Calculated properties

According to DFT-PBE, Co$_{3}$RuSi$_{8}$ [Cmmm, no. 65] (under 10 GPa pressure) has an average DOS within approximately ±0.4 eV of the Fermi level of 0.385 states/eV per atom.
According to rev-vdW-DF2, YNi4B [P6/mmm] (+3.6% biaxial strain in the (10-10) plane) has an average DOS within approximately ±0.4 eV of the Fermi level of 0.613 states/eV per atom.
At the DFT-PBE level, Fe$_{4}$TaHf [P6$_{3}$mc, no. 186] (biaxially strained by -1.5% in the (0001) plane) shows an average DOS within approximately ±0.4 eV of the Fermi level of 1.157 states/eV per atom, a spin polarization P close to the Fermi level of -11.85 %, a largest single-site spin moment (m$_{max}$) of 1.519 μ_B and a direction-averaged in-plane stress σ$_{ip}$ (positive for tension) of -4.492 GPa.
According to DFT-PBE, Nb$_{3}$Sr$_{2}$BaO$_{9}$ [P4/mmm, no. 123] (biaxially strained by -2.25% in the (001) plane) (remark: doubtful) has an average DOS within approximately ±0.4 eV of the Fermi level of 0.229 states/eV per atom.
According to DFT-PBEsol, TiZr$_{2}$HfSi$_{4}$ [Pm, no. 6] (remark: doubtful: the average over energy may be far from the value at the Fermi level itself, and can even change the other way) has an average DOS within approximately ±0.4 eV of the Fermi level of 0.349 states/eV per atom.
According to DFT-PBE, SnTa$_{3}$S$_{6}$ [P6$_{3}$/mcm, no. 193] has an average DOS within approximately ±0.4 eV of the Fermi level of 0.253 states/eV per atom.
At the PBE+D3(BJ) level, HfZrV2S8 [P2/m] (+6.75% shear strain between [010] and [100]) shows an average DOS within approximately ±0.4 eV of the Fermi level of 0.490 states/eV per atom, a spin polarization P close to the Fermi level of 67.33 %, a largest single-site spin moment (m$_{max}$) of 1.062 μ_B, a total energy per atom referenced to zero strain of 14.71 meV atom⁻¹ and a shear stress of 3.711 GPa.
At the DFT-PBE level, CoNi3Si8 [C2/m] (+1.5% biaxial strain in the (010) plane) shows an average DOS within approximately ±0.4 eV of the Fermi level of 0.236 states/eV per atom, a total energy per atom referenced to zero strain of 4.952 meV atom⁻¹ and a direction-averaged in-plane stress σ$_{ip}$ (positive for tension) of 3.826 GPa.
According to MS2, WTi2SnS8 [C2/m] (-2% uniaxial strain along [001]) has an average DOS within approximately ±0.4 eV of the Fermi level of 0.364 states/eV per atom.
At the DFT-PBE level, Co$_{3}$Rh [P$\bar{6}$m2, no. 187] (under 20 GPa pressure) shows an average DOS within approximately ±0.4 eV of the Fermi level of 1.085 states/eV per atom and a largest single-site spin moment (m$_{max}$) of 1.610 μ_B.
According to DFT-PBE, Ni$_{2}$MgO$_{4}$ [Fddd, no. 70] (remark: not the ground state) has an average DOS within approximately ±0.4 eV of the Fermi level of 0.432 states/eV per atom and a largest single-site spin moment (m$_{max}$) of 0.739 μ_B.
According to LAK, VNbTa$_{4}$N$_{6}$ [P$\bar{6}$, no. 174] (under 7.5 GPa pressure) has an average DOS within approximately ±0.4 eV of the Fermi level of 0.141 states/eV per atom.
According to DFT-PBE, Co [Fm-3m] (spins ferromagnetic) has an average DOS within approximately ±0.4 eV of the Fermi level of 1.137 states/eV per atom, a spin polarization P close to the Fermi level of -66.25 % and a largest single-site spin moment (m$_{max}$) of 1.696 μ_B. Measurements on Co (cubic close-packed (fcc), nanocrystalline, Fm-3m) find an ordered moment of 1.8 μB (film, 21.6 nm, for Co, 300 K, SQUID magnetometry).
At the optB88-vdW level, Pd$_{4}$YB [P6/mmm, no. 191] shows an average DOS within approximately ±0.4 eV of the Fermi level of 0.328 states/eV per atom.
According to DFT-r2SCAN, Ge$_{2}$Au$_{2}$Te$_{5}$ [P$\bar{3}$m1, no. 164] (P$\bar{3}$m1 ordering, 29% unlike pairs) has an average DOS within approximately ±0.4 eV of the Fermi level of 0.403 states/eV per atom.
According to rev-vdW-DF2, PtSn$_{2}$Hf$_{2}$Te$_{10}$ [P3m1, no. 156] has an average DOS within approximately ±0.4 eV of the Fermi level of 0.401 states/eV per atom.